Computed values

compound	space group	system	method	remark	magnetic moment [Bohr magnetons per atom]	lab value
CeFe2Ga3	P6/mmm	-	r2SCAN+SOC	doubtful	0.02	-
CuAgPtCo	Pmm2	-	r2SCAN+rVV10	-	0.56	-
LaCrH6	R-3m	-	LDA	-	0.00	-
NiCo3Ru3	I4mm	-	PBEsol	doubtful	0.51	-
GaAl2Mn	P63/mmc	spins up-down-up-down	WC	-	0.00	-
Pd2Co20FeMn	Amm2	-	HSE06	-	1.89	-
MgTaCo2	Fm-3m	-	LAK	-	0.23	-
Al6Cr6Mn	Immm	on the lattice of MnCr6Ga6	PBEsol	doubtful	0.29	-
CuPdCo4	P-6	-	r2SCAN+SOC	-	1.28	-
PbCuDy	F-43m	-	MS-B86bl	-	1.62	-
GaCu2Mn	Fm-3m	started as I4/mmm	PBEsol	-	0.87	-
Al2FeV3C2	P3m1	-	PBEsol	-	0.22	-
V3Zn	Pm-3m	-	PBEsol	-	0.08	-
RhFeBaO6	P312	at 3 GPa	PBEsol	doubtful	0.12	-
Fe4CoCu3B4	Amm2	-	r²SCAN	-	0.83	-
Cu4Cr	I4/m	-	EV93	-	0.68	-
NbVSr2O6	C2/m	spins alternating (001) planes	HSE06	-	0.00	-
Cr3PtN	P-4m2	-	optB88-vdW	-	0.00	-
L21 Fe2MnSi	-	+3% biaxial strain in the (001) plane, other dimensions held	HSE06	-	2.09	unstrained Fe2MnSi (Fm-3m): saturation moment per atom 0.65 μB (magnetization)
Mn2Pt10AsP	I4/mmm	spins alternating (101) planes	TPSS	-	0.00	-
TiVMo2O6	R3	-1% uniaxial strain along [0001]	PBEsol	doubtful	0.09	-
Ni4Pt4RuFe	P4mm	-	HSE06	-	0.87	-
GaCoRuTa	F-43m	+1% biaxial strain in the (111) plane	r²SCAN	-	0.25	-
Cu2NiSnO4	P2/m	spins 90° spiral	r²SCAN	-	0.00	-
Ni5Sn	P-62m	-	HSE06	doubtful: the cell isn't fully relaxed	0.46	-
CuNiCoZr	Pmmm	on the lattice of TiCoNiCu	LDA	-	0.00	-
Mn7Pd3	C2/m	-	r²SCAN	doubtful: it relaxed to a cell whose proportions differ from the given one's by over 8%	2.94	-
NiCuCs2Cl6	P-3m1	on the lattice of Rb2CuNiCl6	WC	-	0.10	-
KTiTe2	R3m	on the lattice of KZrTe2	LDA	-	0.13	-
PdF2-type nickel fluoride	Pa-3	spins up-up-down-down	DD-RSH-CAM	-	0.00	-
L12 Fe3Al	Pm-3m	-	r²SCAN	-	1.80	Fe3Al (Fm-3m): saturation moment per atom 1.3 μB
MnV3Zn2O8	R-3m	-	r²SCAN	-	0.71	-